DFT results

With r2SCAN, we obtain for YNiIr2Al4 (space group R-3m, No. 166) an Y-4d N(EF) per eV per Y atom of 0.72, a Ni-3d N(EF) per eV per Ni atom of 0.57, an Ir-5d N(EF) per eV per Ir atom of 0.52 and an Al-3p N(EF) per eV per Al atom of 0.28.

Calculations on ZrMo6S8 (space group R-3) with r2SCAN yield an absolute value of the nuclear quadrupole coupling constant of molybdenum of 2.34 MHz and a highest Mo NQR frequency of 0.682 MHz.

With r2SCAN, we obtain for Y2NiSn (space group P21/m, No. 11) a ρ × λ (worst axis) of 88.8 ×10⁻¹⁶ Ω m².

Calculations on La7Ru2Ge2 (space group Imm2) with r2SCAN yield a ρ × λ (worst axis) of 92.8 ×10⁻¹⁶ Ω m².

Calculations on La4Mg3Rh2 (space group P2/m, No. 10) with r2SCAN yield a shear modulus of 20.0 GPa, a Young's modulus (Y) of 51.6 GPa, a Poisson's ratio (μ) of 0.29, a mass per unit volume of 5.51 g cm⁻³, a bulk modulus B of 40.7 GPa and a universal anisotropy factor AU of 0.46.

Calculations on SrPt4P6 (space group C2/c, No. 15) with r2SCAN yield a Bader partial charge averaged over Sr sites of 1.45 e, a Bader partial charge averaged over Pt sites of -0.37 e and a Bader partial charge averaged over P sites of 0.01 e.

With r2SCAN shifted to the HSE06 gap, we obtain for Tl4As2O7 (space group P-3m1, No. 164) a direct absorption onset at α = 1 μm⁻¹ of 3.84 eV, a computed E_onset − Eg of 0.48 eV, a direct absorption onset at α = 10 μm⁻¹ of 4.26 eV, an α at 589 nm (direct transitions only) of 0.00 per μm and a η_max of an ideal 0.5 μm thick solar cell (direct transitions only) of 0.3 %.

With r2SCAN, we obtain for Ca4Ag3Al (space group Pmm2, No. 25) a width of the hyperbolic frequency range of 0.00 eV and a mean imaginary part of the interband dielectric function from 800 to 2500 nm of 33.

Calculations on HfZrBiP (space group P63mc, No. 186) with r2SCAN yield a C11 of 180 GPa, a C12 of 72.6 GPa, a C13 of 87.5 GPa, a C33 of 196 GPa and a C44 of 103 GPa.

Calculations on Rb7ZrP4 (space group Pmn21, No. 31) with r2SCAN+rVV10 yield an occupation n_4p per Rb atom of 6.0, an occupied Rb 4p band center relative to the Fermi level of -11.93 eV, an occupation n_4d per Zr atom of 2.9, an occupation n_3p per P atom of 4.4 and an occupied P 3p band center relative to the Fermi level of -0.89 eV.

Experiment gives AuZn (Pm-3m) a bulk modulus of 138.4 GPa (single crystal, from measured elastic constants). With r2SCAN, we obtain for AuZn (space group I41/amd, No. 141) a shear modulus of 32.8 GPa, a Young's modulus (Y) of 91.2 GPa, a Poisson's ratio (μ) of 0.39, a mass per unit volume of 13.9 g cm⁻³, a bulk modulus B of 136 GPa and a universal anisotropy factor AU of 1.9.

With r2SCAN, we obtain for ScTi3 (space group Pmm2, No. 25) a first-neighbor distance r(Ti–Ti) of 2.89 Å and a closest Sc–Ti contact distance of 2.97 Å.